Computed values

Task: estimate the r2SCAN+rVV10 result for H2Pb2SOI2 (Cm).
Answer: average volume per atom 24.6 Å3/atom

Task: estimate the rev-vdW-DF2 result for TeSePtS6 (Cm).
Answer: average volume per atom 22.1 Å3/atom

Task: estimate the HSE06 result for MgNb2O6 (C2/m).
Answer: average volume per atom 12.4 Å3/atom
Experiment gives MgNb2O6 (Pbcn) a volume of 11.31 Å³/atom (diffraction).

Q: What does r2SCAN give for Ga4Al2NSb5 (P3m1)?
A: The average volume per atom is 26.2 Å3/atom.

Q: What does B3PW91 give for Ba2PtH4 (I4/mmm)?
A: The average volume per atom is 17.6 Å3/atom.

Task: estimate the LDA result for Mg4RhAu (P4/mmm).
Answer: average volume per atom 17.0 Å3/atom

Q: What does r2SCAN give for CuAlSeTe (Cc)?
A: The average volume per atom is 24.4 Å3/atom.

Q: What does PBEsol give for Ru2Pt (P-6m2)?
A: The average volume per atom is 13.9 Å3/atom.

Task: estimate the HSE06 result for Cu8Ga (I4/mmm).
Answer: average volume per atom 12.3 Å3/atom

Q: What does PBEsol give for Sn2Si3C4Ge (R3m)?
A: The average volume per atom is 14.4 Å3/atom.

Q: What does LDA give for NaCuS (P-6m2)?
A: The average volume per atom is 17.0 Å3/atom.

Q: What does MACE-MPA-0 (machine-learned potential) give for MgGa2HfO6 (R3) (+1.2% uniaxial strain along [11-20])?
A: The average volume per atom is 10.9 Å3/atom.